Calculated properties

r2SCAN+U run on hexagonal FeScO3 finished: highest magnetic moment on any atom = 3.85 Bohr magnetons, saturation magnetization = 0.00 T, energy change from FM to the most stable non-FM ordering = -179 meV per magnetic atom [experiment: FeScO3 (R3c): ordered moment = 3.71 μB (for Fe, 5 K, neutron powder diffraction)]